crystal & symmetry & case & theory & remark & V/N [Å³/atom] & experimental value \\
\hline
α-SnS & - & (100) in-plane biaxial strain of +3% & BLYP & doubtful: it relaxed to a cell whose proportions differ from the given one's by over 8% & 32.6 & unstrained SnS (Pnma): volume = 24.31 Å³/atom (diffraction) \\
tetragonal Rb$_2$HfFBr$_5$ & I4mm, No. 107 & - & r2SCAN+D3(BJ) & - & 32.1 & - \\